| Formula | Space group | Case | Theory | Remark | Result | lab value |
|---|---|---|---|---|---|---|
| Cs1 H2 Na1 Pd1 | R3m, rhombohedral | - | AM05 | - | E_form -0.20 eV atom⁻¹ | - |
| Ag1 H6 Ir1 Pb1 | P3m1, trigonal | - | r²SCAN | - | average electron effective mass 0.68 m_0 | - |
| In4AlP5 | I-4m2 | - | PET-OMAD-S (machine-learned potential) | - | V/N 24.3 A^3/atom | - |
| A15 Ta3Pt | - | - | r²SCAN | - | V/N 17.2 A^3/atom | - |
| ordered Ga0.2Al0.8N | Imm2, orthorhombic | [100] axis strained by +1%, remaining dimensions unchanged | HSE06 | - | computed minimum vertical band gap 4.458 eV | - |
| Mo1 Pt1 Zn1 | P4mm, tetragonal | - | r²SCAN | - | ρλ along the c-axis 16.45 10⁻¹⁶ Ω m² | - |
| Ag1 K3 O2 | Ibam, orthorhombic | - | HSE06 | - | computed band gap Eg 3.07 eV | - |
| lead diselenide | I4/mcm, tetragonal | uniaxially strained by +1.5% along [100] | optPBE-vdW | without LO-TO splitting | highest-frequency Γ mode without LO–TO splitting 247 cm⁻¹ | - |
| As1 Lu1 Sc1 Te1 | R3m, rhombohedral | - | LAK | - | mean density of states in a window of roughly ±0.2 eV centred on EF 0.491 states/eV per atom; average Fermi velocity 3.875 10⁵ m/s | - |
| fergusonite LaNbO4 | C2/c | - | optPBE-vdW | doubtful | V/N 14.5 A^3/atom | volume = 13.95 Å³/atom (diffraction) |
| Zr6NiGa2 | P-62m | at 6 GPa | PBEsol | - | mean density of states in a window of roughly ±0.2 eV centred on EF 1.038 states/eV per atom | - |
| S1 Se1 Sn2 Te2 | P3m1, trigonal | +2% biaxial strain parallel to (0001), zero out-of-plane strain | HSE06+D3(BJ) | - | strain energy 8.061 meV per atom; avg. in-plane stress (+ = tension) 2.437 GPa | - |
| Ag2 Pd3 Pt1 S6 | P-3m1, trigonal | at 16 GPa | r²SCAN | without LO-TO splitting | highest-frequency Γ mode without LO–TO splitting 393 cm⁻¹ | - |
| NiAs-type barium monoxide | - | -1% biaxial strain parallel to (10-10) | HSE06 | - | computed minimum vertical band gap 3.771 eV | unstrained BaO (NaCl type, Fm-3m): smallest direct gap = 3.98 eV (single crystal, 2 K, direct gap at X point) |
| Mg1 O3 Zn2 | I-4m2, tetragonal | +1% biaxial strain parallel to (001) | RS-DDH | - | computed band gap Eg 3.76 eV | Mg1 O3 Zn2 (alloy, P63mc): band gap = 3.99 eV (film, optical transmission) |
| Ag1 Sr2 | I4/mcm, tetragonal | - | PET-OMat-S (machine-learned potential) | without LO-TO splitting | highest-frequency Γ mode without LO–TO splitting 107 cm⁻¹ | - |